DFT results

* sillimanite (Al₂SiO₅): DD-r²SCANH theoretical largest spacing between adjacent energy levels near the Fermi level 9.379 eV, theoretical energy gap between occupied and unoccupied states 9.379 eV [experiment: band gap 9.1 eV (single crystal, XPS valence edge plus core-level electron energy loss onset)]
* ThZrN2I2 (P4mm): rev-vdW-DF2 density 6.976 g/cm³, ⟨dNN⟩ 2.618 Å, mean bond length at the Th site for 4-fold coordination 2.307 Å, mean bond length at the Zr site for 4-fold coordination 2.177 Å
* ordered Al₀.₅Ga₀.₅N (P3m1), substitutional Zn on the Ga site (Zn_{Ga}), 1-in-9 replacement: DFT-r2SCAN lattice parameter a 3.142 Å, length of lattice vector c 5.122 Å, average distance from the impurity site to the 4 nearest atoms 2.005 Å, change in average atomic volume 0.288 %
* SnNaF₂Br (P2₁/m), (010) slab, film thickness 8.1 Å: HSE12s electron affinity χ 2.0 eV
* FeLuNO (P4/mmm): DFT-r2SCAN DOS near EF (about ±0.2 eV) 0.437 states/eV per atom, average band velocity magnitude at EF 2.010 10⁵ m/s, spin polarisation in the vicinity of the Fermi level -99.45 %, maximum atom-resolved spin moment 3.588 μB
* InSbSe3 (P3m1), sheet, 3 layers: r²SCAN+D3(BJ) (remark: doubtful) valence band maximum below the vacuum level 4.5 eV
* USb (Fm3̄m), (110) slab, film thickness 8.6 Å: DFT-PBEsol ⟨dNN⟩ 3.020 Å, geometric slab thickness excluding atomic radii 6.970 Å, separation of the closest pair of atoms 2.986 Å
* rock-salt GaTe (Fm3̄m): vdW-DF-cx theoretical bandgap 0.0 eV [experiment: GaTe (monoclinic, C2/m): band gap 1.7 eV]
* TaSi₇C₈ (Cm), neutral Ta-on-Si antisite (Ta_{Si}) (site 7 of 7), supercell size: 32 atoms: DFT-r2SCAN DOS near EF (about ±0.4 eV) 0.217 states/eV per atom
* YNiAlGa (Cmc21): MACE-MPA-0 (machine-learned potential) Debye temperature from elastic constants 363.8 K
* WMnAl₂O₈ (Cmmm), (100) slab, film thickness 9.3 Å: AM05 (remark: doubtful: it includes the strain energy of another functional's geometry) E_surf 2.3 J/m²
* Zn₂HgTe₃ (Cc), (010) slab, film thickness 13.2 Å: DFT-HSE06 theoretical bandgap 1.9 eV
* La2AgCu (Pmn21), (100) surface, 4.7 Å film: DFT-HSE06 (remark: doubtful: it includes the strain energy of another functional's geometry) E_surf 0.9 J/m²
* CsRbSc2S4 (Pm): DFT-r2SCAN theoretical bandgap 2.2 eV
* In₃AuPd₁₂ (P4/mmm), neutral missing Pd atom (v_{Pd}) (site 5 of 5), 32 atoms per supercell, pure elements as reference: PET-OMat-S (machine-learned potential) formation energy E_f 1.0 eV
* Pd₃FeTi₄ (P4/mmm), (110) slab, film thickness 10.0 Å: HSE12s DOS near EF (about ±0.2 eV) 0.650 states/eV per atom
* AlGa₃P₂Sb₂ (R3m), substitutional Zn on the Ga site (Zn_{Ga}) (site 1 of 3), 1-in-12 replacement: DFT-HSE06 DOS near EF (about ±0.4 eV) 0.094 states/eV per atom
* CoIrTiSi (F4̄3m), (110) slab, film thickness 8.3 Å: DFT (LDA) (remark: not the ground state; doubtful: it includes the strain energy of another functional's geometry) E_surf 1.9 J/m²
* YNa₂KI₆ (R3), neutral missing Na atom (v_{Na}) (site 2 of 2), supercell size: 30 atoms: EV93 net spin magnetic moment per cell 1.005 μB, maximum atom-resolved spin moment 0.096 μB
* Cu₆Ag (Immm): EAM (force field) bulk modulus B0 135 GPa
* Ni₇Ir₃ (C2/m), (100) slab, film thickness 12.6 Å: SevenNet-l3i5 (machine-learned potential) E_surf 3.2 J/m²
* Hf3Ti2Se8Te2, sheet: DFT-r2SCAN lattice parameter a 3.733 Å, lattice constant b 16.29 Å, out-of-plane distance between the outermost atoms 3.430 Å
* InPt₉Ti₂ (P4/mmm), substitutional Mo on the Ti site (Mo_{Ti}), 1-in-4 replacement: DFT-r2SCAN lattice parameter a 3.948 Å, length of lattice vector c 11.92 Å, average distance from the impurity site to the 12 nearest atoms 2.767 Å, change in average atomic volume 0.387 %
* Ga₂InBAs₄ (R3m), substitutional Zn on the In site (Zn_{In}), 1-in-4 replacement: DFT-r2SCAN lattice parameter a 3.900 Å, length of lattice vector c 39.02 Å, average distance from the impurity site to the 4 nearest atoms 2.402 Å, change in average atomic volume -2.172 %
* Sn₂SrBa₂Sb₄ (C2/m): DFT-PBEsol theoretical bandgap 0.0 eV
* haydeeite (MgH₆Cu₃O₆Cl₂), neutral Mg-on-Cu antisite (Mg_{Cu}), supercell size: 36 atoms: PBE0-1/3 (remark: doubtful) theoretical largest spacing between adjacent energy levels near the Fermi level 5.980 eV
* Hf2Rh6C (Fm-3m), (111) surface, 13.7 Å film: DFT-r2SCAN DOS near EF (about ±0.2 eV) 0.868 states/eV per atom
* In₃Pd₂ (P3̄m1), substitutional Re on the Pd site (Re_{Pd}), 1-in-12 replacement: HISS (remark: doubtful) DOS near EF (about ±0.4 eV) 0.273 states/eV per atom
* BiSc₂Te (R3̄m): BEEF-vdW DOS near EF (about ±0.2 eV) 0.629 states/eV per atom, average band velocity magnitude at EF 4.182 10⁵ m/s, Hill-averaged shear modulus GH 31.05 GPa, E_VRH 78.27 GPa, elastic stiffness constant C11 93.54 GPa, elastic stiffness constant C12 28.88 GPa
* AlZn₃Y₄ (Pmmm), substitutional Zr on the Y site (Zr_{Y}) (next to 2 Al and 6 Zn), 1-in-16 replacement: DFT-HSE06 DOS near EF (about ±0.4 eV) 0.562 states/eV per atom
* HfTaSe (P4/nmm), Nb substituting for Ta, 1 in 8: r²SCAN+D3(BJ) DOS near EF (about ±0.4 eV) 0.524 states/eV per atom
* Fe₄La₃CaO₁₂ (Pm): DFT-r2SCAN DOS near EF (about ±0.4 eV) 0.225 states/eV per atom, spin polarisation in the vicinity of the Fermi level 0.73 %, maximum atom-resolved spin moment 3.829 μB